Computed values

Crystal & Symmetry & Case & Theory & Remark & Result & experimental value \\
\hline
CrSi2-type TaGe$_2$ & - & (0001) surface plane, 9.0 Å film & PBEsol & - & density of states within about 0.2 eV of the Fermi level 0.830 states/eV per atom & - \\
W2SSe3 & P-6m2 & Te substituting for Se (site 3 of 3), 1 in 18 & optB88-vdW & - & computed gap between filled and empty levels 0.486 eV & - \\
SiV2MoO10 & P-4 & - & vdW-DF-C09 & - & energy of formation -2.36 eV per atom & - \\
1H-CaAlSi & - & - & MACE-MPA-0 (machine-learned potential) & - & volume 22.4 Å³ per atom & - \\
Al6 Nb1 W1 & #65 & neutral antisite aluminum on the niobium sublattice, 32-atom cell, from the pure elements & r2SCAN & - & defect formation energy 2.69 eV & - \\
As2 Ca1 Cd2 & #164 & - & PET-MAD-S 1.6+D3(BJ) (machine-learned potential) & - & volume 23.6 Å³ per atom & volume = 23.99 Å³/atom (diffraction) \\
α-TiBr$_3$ & - & two-dimensional structure, 1 layer & r²SCAN+rVV10 & doubtful: the cells may be in different spin or electronic states, so their differences needn't come from the stated change & electron affinity 5.00 eV & - \\
In1 N3 Ti2 & #164 & (10$\bar{1}$0) surface plane, 5.3 Å film & PBEsol & - & surface energy 1.66 J/m² & - \\